We ran PBEsol on Ag2CuTiSe4 [I-4] and found that its formation enthalpy is -0.36 eV atom⁻¹. We ran PBEsol on InPd4Ni [Cmmm] and found that its formation enthalpy is -0.24 eV atom⁻¹. When PtZnLa2O6 [R-3] is calculated with TM, the formation enthalpy is -2.33 eV atom⁻¹. We ran r²SCAN+rVV10 on lead metasilicate [Pmmn] and found that its formation enthalpy is -2.03 eV atom⁻¹. Measurements on PbSiO3 (alamosite, P2/c) find a formation enthalpy of -273.83 kcal/mol. We ran r²SCAN on AlGa4AsSb4 [Imm2] and found that its formation enthalpy is -0.26 eV atom⁻¹. When In2Zr5Ge [I4/mmm] is calculated with PET-OMat-S (machine-learned potential), the formation enthalpy is -0.36 eV atom⁻¹. When AlIn3P2Sb2 [Amm2] is calculated with r²SCAN, the formation enthalpy is -0.28 eV atom⁻¹. We ran PBEsol on dilead molybdate [I4mm] and found that its formation enthalpy is -1.58 eV atom⁻¹. When Pb2MoO5 (C2/m) is measured, the formation enthalpy is -1274 kJ/mol (298.15 K, solution calorimetry). We ran HSE06 on AlIr2Nb [Fm-3m] (remark: doubtful: it includes the strain energy of another functional's geometry) and found that its formation enthalpy is -0.66 eV atom⁻¹. When Sr4MgTe5 [I4/mmm] is calculated with TPSS (remark: doubtful: it includes the strain energy of another functional's geometry), the formation enthalpy is -1.61 eV atom⁻¹. We ran HSE06 on Zn4RuLa [F-43m] and found that its formation enthalpy is -0.21 eV atom⁻¹. We ran PET-OMat-S (machine-learned potential) on NbNi2Al [P4/mmm] and found that its formation enthalpy is -0.43 eV atom⁻¹. When GaPtRuMn [R3m] is calculated with SevenNet-l3i5 (machine-learned potential), the formation enthalpy is -0.40 eV atom⁻¹. When B6NP4As [P3m1] is calculated with TM, the formation enthalpy is -0.19 eV atom⁻¹. We ran PBEsol on CuKS [Cmcm] and found that its formation enthalpy is -0.72 eV atom⁻¹. When CrY2TeO8 [Cmmm] is calculated with PBEsol, the formation enthalpy is -2.32 eV atom⁻¹. When Zn2Sc3Si4 [C2/m] is calculated with SevenNet-l3i5 (machine-learned potential), the formation enthalpy is -0.51 eV atom⁻¹. When Sc5PTe4 [Immm] is calculated with PET-MAD-S 1.6 (machine-learned potential), the formation enthalpy is -1.40 eV atom⁻¹. We ran MACE-MPA-0+D3(BJ) (machine-learned potential) on SnAl2Si3O11 [P1] and found that its formation enthalpy is -2.76 eV atom⁻¹. We ran PET-OMAD-S (machine-learned potential) on Al4ZnSb4Te [R3m] and found that its formation enthalpy is -0.17 eV atom⁻¹. When BiCsSSe [R3m] is calculated with LDA, the formation enthalpy is -0.86 eV atom⁻¹. When Ga3SbSe2Te4 [Pm] is calculated with MACE-MPA-0+D3(BJ) (machine-learned potential) (remark: doubtful: it relaxed to a cell whose proportions differ from the given one's by over 8%), the formation enthalpy is -0.27 eV atom⁻¹. We ran r²SCAN+rVV10 on Cu6AlGe [P4/mmm] and found that its formation enthalpy is -0.08 eV atom⁻¹. When TiMg2SiN4 [Pmn21] is calculated with RPA@r²SCAN, the formation enthalpy is -1.26 eV atom⁻¹. We ran vdW-DF on Sc5As4Te [Immm] (remark: doubtful: it includes the strain energy of another functional's geometry) and found that its formation enthalpy is -1.36 eV atom⁻¹. When ZnAgCuSiSe2Te2 [C2] is calculated with HSE06, the formation enthalpy is -0.37 eV atom⁻¹. When MoTlOF2 [Imma] (Imma order) is calculated with PBEsol, the formation enthalpy is -1.65 eV atom⁻¹. We ran HSE06 on Ta2NbGe2Si4 [Fmm2] and found that its formation enthalpy is -0.38 eV atom⁻¹. When Ca2CuWO6 [C2/m] is calculated with PBEsol, the formation enthalpy is -2.34 eV atom⁻¹. When ZrTeHI [R3m] is calculated with HSE06+D3(BJ), the formation enthalpy is -1.13 eV atom⁻¹. When SnBeGe2As4 [I-42m] is calculated with optPBE-vdW, the formation enthalpy is 0.03 eV atom⁻¹. When Ni2UGe2 [I4/mmm] is calculated with PBEsol, the formation enthalpy is -0.39 eV atom⁻¹.